Simulation summary

crystal; space group; system; experiment; theory; calculated minimum direct band gap [eV]
LiI; -; (110) film, about 10 Å thick, with Ag for the outermost Li; -; HSE03; 2.622
PtSnSe₄; C2/m; nanosheet, N = 2 layers; -; rev-vdW-DF2; 0.773
CdMgCl4; C2/m; sheet, 3 layers; -; PBE0; 6.190
BiSbSeTe2; Cm; (010) surface, 8.5 Å film; -; GGA-PBE; 1.156
Hf2ZrS3Se3; Cm; -; -; PBE+D3(BJ); 0.673
(11-20)-oriented GaIn₂As₃ surface; P3m1; slab thickness = 8.5 Å; -; r²SCAN; 1.281
(11-20)-oriented InCu₂ScO₄ surface; P-3m1; slab thickness = 4.8 Å; -; WC; 0.654
Ge2SeTe; P21/m; sheet, 1 layer; -; vdW-DF-cx; 0.723
BN; P-6m2; nanosheet, N = 2 layers; BN (hexagonal (layered), P63/mmc): smallest direct gap = 6.42 eV (film, 300 K, photocurrent excitation spectroscopy); HSE06@PBE; 5.956
(11-20)-oriented InGa₂Sb₂Bi surface; P3m1; slab thickness = 8.9 Å; -; GGA-PBE; 0.721
Sb₄S₃Se₃; P2/m; nanosheet, N = 3 layers; Sb4S3Se3 (alloy, Pnma): band gap = 1.33 eV (nanostructure, optical absorption); HSE06@PBE; 0.513
PbSnS2; P21/m; sheet, 2 layers; -; HSE; 1.911